Q: What does PET-OMat-S (machine-learned potential) give for copper indium oxide (P4mm, No. 99)?
A: The atomic volume is 13 Å³/atom.
Experimentally, CuInO2 (R-3m) has a volume of 13.60 Å³/atom (diffraction).

Task: estimate the r2SCAN+D3(BJ) result for zirconium diselenide (P4₂/nmc, No. 137).
Answer: atomic volume 24 Å³/atom

Task: estimate the PBEsol result for thallium antimony sulfide (R3̄m, No. 166).
Answer: atomic volume 25 Å³/atom
In the lab, TlSbS2 (P-1) shows a volume of 26.66 Å³/atom (diffraction).

Q: What does PBE give for RuCuAl₂ (P4/mmm, No. 123)?
A: The atomic volume is 14 Å³/atom.

Q: What does PET-OMAD-S (machine-learned potential) give for Tl₂As₂SnS₆ (P3̄, No. 147) (+2.4% biaxial strain in the (0001) plane)?
A: The atomic volume is 26 Å³/atom.
In experiments on unstrained Tl2As2SnS6 (P-3), the volume is 25.17 Å³/atom (diffraction).

Q: What does LDA give for AuLiGa (F4̄3m, No. 216)?
A: The atomic volume is 18 Å³/atom.

Q: What does revTPSS give for cubic barium titanate?
A: The atomic volume is 13 Å³/atom.
In the lab, it shows a volume of 12.89 Å³/atom (diffraction).

Q: What does PET-OMAD-S (machine-learned potential) give for Tl₂ZnHgBr₆ (P4/mmm, No. 123) (at 4.5 GPa)?
A: The atomic volume is 27 Å³/atom.

Task: estimate the PBE result for Ga5As2Sb3 (R3m) (-1.5% uniaxial strain along [0001]).
Answer: atomic volume 27 Å³/atom

Q: What does r2SCAN give for SiTi (Fm3̄m, No. 225)?
A: The atomic volume is 16 Å³/atom.

Task: estimate the PBE result for Al₆PAs₃Sb₂ (P3m1, No. 156).
Answer: atomic volume 20 Å³/atom

Q: What does rev-vdW-DF2 give for cubic strontium stannate (-1% uniaxial strain along [001])?
A: The atomic volume is 14 Å³/atom.
In the lab, unstrained SrSnO3 (Pnma) shows a volume of 13.07 Å³/atom (diffraction).